Simulation summary

Formula; Space group; Case; Method; Remark; Result; experiment
SnHfPb2O6; Pmm2; -0.8% strain applied along the [100] axis; PBEsol; -; mean atomic volume 13.8 Å3/atom; -
GaScO3; C2/m; -; PBEsol; -; mean Sc-site bond distance (CN = 6) 2.110 angstrom; -
SnZnCu2Se4; I-42m; pressurized to 6 GPa; PBEsol; -; mean atomic volume 21.1 Å3/atom; SnZnCu2Se4 (I-42m) at ambient pressure: volume 22.93 Å³/atom (diffraction)
Ti2CaBaO6; P4/mmm; (001)-plane biaxial strain: +1%; PBEsol; doubtful; harmonic mean of the directional hole effective masses 1.180 m_e; -
Pb6SSe2Te3; C2; under biaxial strain of +2.4% in the (100) plane, other dimensions fixed; PBE; -; calculated direct band gap 0.694 eV; -
Ba2SrTi3O9; Cmmm; -0.5% biaxial strain in the (001) plane; PBEsol; -; "a-axis length 5.554 angstrom; lattice parameter b 16.64 angstrom; c-axis lattice parameter 3.957 angstrom; mass per unit volume 5.903 g cm⁻³; mean nearest-neighbor separation 2.121 angstrom; shortest Sr–neighbor distance in the first coordination shell 2.716 angstrom"; -
VAgCaO4; Cmcm; -; PBE+U; -; magnetic moment 0.00 μB per atom; -
ordered AlP0.5As0.5; R3m; pressurized to 3 GPa; LDA; -; mean atomic volume 20.5 Å3/atom; -
BiSi3; Im-3m; (001)-plane biaxial strain: +2%; PBEsol; doubtful; Fermi velocity averaged over the Fermi surface 8.823 10⁵ m/s; -
cubic PbTiO3; Pm-3m; at 2.5 GPa; PBEsol; -; mean atomic volume 11.9 Å3/atom; PbTiO3 (P4mm) at ambient pressure: volume 12.67 Å³/atom (158 K, diffraction)
beta-Ge3N4; -; P63/m symmetry prior to optimization; LDA; -; mean atomic volume 12.3 Å3/atom; -
SnSi3; Pmma; +4.5% uniaxial strain along [010]; PBE; -; uniaxial stress (tension positive) 3.726 GPa; -
CrOCl; -; nanosheet; WC; -; maximum local spin moment 2.859 μ_B; -
Sb5Ga2N7; R3m; -; PET-OMat-S (machine-learned potential); doubtful: it relaxed to a cell whose proportions differ from the given one's by over 8%; mean atomic volume 19.8 Å3/atom; -
ZnTe; F-43m; +3% biaxial strain in the (001) plane; PBEsol; -; E_strained − E_unstrained 8.582 meV atom⁻¹; -
Ni2SrGe2O7; Cmcm; -; PBE+U; -; E_form -2.04 eV/atom; -
AlBaSiH; P3m1; (0001)-plane biaxial strain: -2.4%; PET-MAD-S 1.6 (machine-learned potential); -; mean atomic volume 20.6 Å3/atom; -
rutile ZnF2; P42/mnm; +1.6% biaxial strain in the (001) plane; PBE; -; lattice strain perpendicular to the (001) planes -1.358 %; -
rhombohedral Ni3Se2; -; -; revTPSS; -; density of electronic states g(E) within roughly 0.2 eV on either side of the Fermi level 0.446 states/eV per atom; -
Zr2NbO6; P-3m1; (0001)-plane biaxial strain: +3.6%; WC; doubtful: the average over energy may be far from the value at the Fermi level itself, and can even change the other way; density of electronic states g(E) within roughly 0.2 eV on either side of the Fermi level 0.639 states/eV per atom; -
ZnHgSTe; R3m; pressurized to 8 GPa; Stillinger-Weber (force field); -; mean atomic volume 24.2 Å3/atom; -
InHF2; P4/mmm; -; PBE; -; ε_∞ (isotropic average) 2.862; -
Ti3TaN4; Pmm2; -; PBEsol; -; "mass per unit volume 8.016 g cm⁻³; mean nearest-neighbor separation 2.146 angstrom; a-axis length 2.891 angstrom; lattice parameter b 5.455 angstrom; c-axis lattice parameter 5.000 angstrom; mean Ti-site bond distance (CN = 6) 2.151 angstrom"; -
ScSbSe2Te; R3m; (0001)-plane biaxial strain: +0.8%; PBE+D3(BJ); -; calculated energy gap 0.00 eV; -
La4InSnSi4; P4/m; -; r2SCAN; -; mean atomic volume 25.6 Å3/atom; -
willemite-II Si3N4; I-43d; +1.5% strain applied along the [111] axis; PBEsol; -; mean atomic volume 9.7 Å3/atom; unstrained Si3N4 (P63/m): volume 10.40 Å³/atom (295 K, diffraction)
Ni3Co3WTi; Pmm2; -; PBE; -; mean atomic volume 11.7 Å3/atom; -
CrFe3O6; R3; -; PBE; -; "mass per unit volume 5.199 g cm⁻³; mean nearest-neighbor separation 1.940 angstrom; a-axis length 5.026 angstrom; c-axis lattice parameter 13.82 angstrom; mean Cr-site bond distance (CN = 6) 1.968 angstrom"; -
PtRuNa4Sb4; C2/m; +1.5% strain applied along the [010] axis; MACE-MPA-0 (machine-learned potential); -; mean atomic volume 26.0 Å3/atom; -
TaFeSe4; P-6m2; spin polarization neglected; rVV10; -; "density of electronic states g(E) within roughly 0.4 eV on either side of the Fermi level 0.851 states/eV per atom; E − E_FM (reference started ferromagnetic) 179.1 meV per Fe atom"; -
Ga7AlAs8; P-4m2; -; GFN1-xTB (tight binding); -; mean atomic volume 23.8 Å3/atom; -
ZnHg2Te3; C2; under biaxial strain of +2% in the (001) plane, other dimensions fixed; GW (G₀W₀@PBE); -; calculated energy gap 1.28 eV; -